Calculated properties

cubic O3SnTi [Pm-3m], started as Pmmm; DFT-r2SCAN (remark: doubtful: it includes the strain energy of another functional's geometry); ΔE relative to P4mm 116.2 meV/atom
CrHf2Pd [Fm-3m]; DFT-PBEsol; density of electronic states g(E) within roughly 0.2 eV on either side of the Fermi level 0.750 states/eV per atom; G_Hill 59.89 GPa; VRH Young's modulus 160.8 GPa; elastic stiffness c11 262.8 GPa; elastic stiffness c12 123.5 GPa; elastic stiffness c44 54.14 GPa
titanium molybdenum rhenium sulfide (TiMoReS6) [Cm]; r²SCAN+D3(BJ); a 15.26 Å; cell length b 3.190 Å; unit cell dimension c 7.078 Å; mass density 5.389 g/cm³; mean nearest-neighbour (NN) spacing 2.386 Å; β (conventional cell) 110.8 deg
Cs2CoSeSF [Cm], +2% uniaxial strain along [11-20], other dimensions held; DFT (LDA); computed E_g (direct) 0.704 eV
CrTe5 [Cmcm]; r²SCAN+rVV10; total magnetic moment per atom 0.35 μ_B/atom
intermetallic TiCo4Pt [F-43m]; WC (remark: doubtful); density of electronic states g(E) within roughly 0.2 eV on either side of the Fermi level 1.532 states/eV per atom; spin polarisation in the vicinity of the Fermi level -72.98 %; largest on-site spin moment 1.510 μ_B
ordered Cs2Mg0.5Cd0.5Pb [C2/m]; SOGGA; average volume per atom 45.2 Å³/atom
titanium tantalum niobium sulfide (TiTa2NbS8) [P2/m]; r²SCAN+D3(BJ); compression modulus 48 GPa
barium tantalum carbide (BaTa4C6) [P4/mmm], -1% uniaxial strain along [110]; DFT-r2SCAN; avg. transverse strain ε_T 0.449 %
strontium nickel copper phosphide (Sr2NiCuP2) [P-6m2]; DFT-PBEsol; E_f -0.88 eV/atom
Al7As3N2P2 [R3m]; PET-OMat-S (machine-learned potential); elastic stiffness c44 34.68 GPa; polycrystalline Poisson's ratio ν (Hill average) 0.348; H_V (empirical estimate) 4.285 GPa; longitudinal acoustic velocity (polycrystalline average) 6.184 km/s; S-wave velocity of the polycrystalline material 2.989 km/s; elastic Debye temperature θ_D 376.1 K
ordered MnSi0.5Ge0.5 [P21]; PET-OMat-S (machine-learned potential); lowest optical phonon frequency at Γ (imaginary shown as negative) 137.5 cm⁻¹
intermetallic FeCo3Ni3 [I4mm]; PET-OMat-S (machine-learned potential); average volume per atom 10.9 Å³/atom
strontium nickel platinum oxide (Sr3NiPtO6) [R-3c]; DFT-r2SCAN; total magnetic moment per atom 0.18 μ_B/atom
ordered AlGaS2.5Se0.5 [C2], +0.75% biaxial strain in the (001) plane; DFT-PBEsol; directionally averaged hole effective mass (harmonic mean) 0.623 m₀; E(ε) − E(0) 1.135 meV/atom; half-trace of the in-plane stress tensor (compression negative) 1.443 GPa
FeCoNi4 [Pmmm]; DFT-PBEsol; mass density 9.218 g/cm³; mean nearest-neighbour (NN) spacing 2.445 Å; a 2.451 Å; cell length b 3.477 Å; unit cell dimension c 7.389 Å; avg. NN distance at the Fe site (12 neighbors) 2.463 Å
intermetallic PdNi6Ag2In3 [P3m1]; DFT-PBEsol; mass density 9.968 g/cm³; mean nearest-neighbour (NN) spacing 2.516 Å; a 4.251 Å; unit cell dimension c 10.85 Å; avg. NN distance at the Ag site (14 neighbors) 2.878 Å
ordered Zr0.8Ti0.2Mg [P4/mmm], +1% biaxial strain in the (001) plane; DFT-PBEsol; density of electronic states g(E) within roughly 0.2 eV on either side of the Fermi level 0.690 states/eV per atom; E(ε) − E(0) 0.509 meV/atom; half-trace of the in-plane stress tensor (compression negative) 0.381 GPa
titanium(IV) oxide-B, +0.5% uniaxial strain along [100]; DFT-PBEsol; electron effective mass m* 2.01 m₀ [measured: unstrained TiO2 (anatase, I41/amd): electron mass 1 m_e (single crystal)]
intermetallic ZrRh [Pm-3m]; DFT-PBEsol (remark: without LO-TO splitting); maximum zone-center phonon frequency (no LO-TO splitting) 164 cm⁻¹
intermetallic Pd3FePt4 [P4/mmm], on the lattice of Mn3FePt4; OFR2; total magnetic moment per atom 0.51 μ_B/atom
hafnium tantalum oxide (HfTaO4) [P-421m]; DFT-r2SCAN; E_f -3.29 eV/atom
C4H20Cl6Ir2O6 [P-1], -1.6% biaxial strain in the (001) plane; r²SCAN+D3(BJ); E(ε) − E(0) 0.557 meV/atom; half-trace of the in-plane stress tensor (compression negative) -0.508 GPa
niobium chromium germanide (NbCr6Ge6) [P6/mmm]; DFT-r2SCAN; average volume per atom 13.5 Å³/atom
C2H10N2Se5 [P21212]; rVV10; electron effective mass m* 1.35 m₀
Sn2TeSe6 [P-31m]; MACE-MPA-0+D3(BJ) (machine-learned potential) (remark: without LO-TO splitting); maximum zone-center phonon frequency (no LO-TO splitting) 221 cm⁻¹
molybdenum iron gallium nitride (Mo2FeGaN) [P4/mmm]; DFT-PBEsol; density of electronic states g(E) within roughly 0.2 eV on either side of the Fermi level 0.547 states/eV per atom; spin polarisation in the vicinity of the Fermi level -15.30 %; G_Hill 121.8 GPa; VRH Young's modulus 315.3 GPa; elastic stiffness c11 551.9 GPa; elastic stiffness c12 91.95 GPa
intermetallic NiPt5Cu4 [P4/mmm]; DFT-PBEsol; E_f -0.11 eV/atom
wurtzite CdO [P63mc], -1% uniaxial strain along [11-20]; DFT-PBEsol (remark: without LO-TO splitting); maximum zone-center phonon frequency (no LO-TO splitting) 436 cm⁻¹ [measured: unstrained CdO (rocksalt, Fm-3m): highest zone-centre phonon 262 cm⁻¹ (infrared measurements)]
LiLuPtGe [F-43m]; HSEsol; average volume per atom 16.1 Å³/atom
ZrHg2Sb [I-4m2]; DFT (LDA); density of electronic states g(E) within roughly 0.2 eV on either side of the Fermi level 0.524 states/eV per atom; mean carrier speed at the Fermi energy 4.419 10⁵ m/s
GeMg2S4 [Fd-3m]; DFT-r2SCAN; compression modulus 78 GPa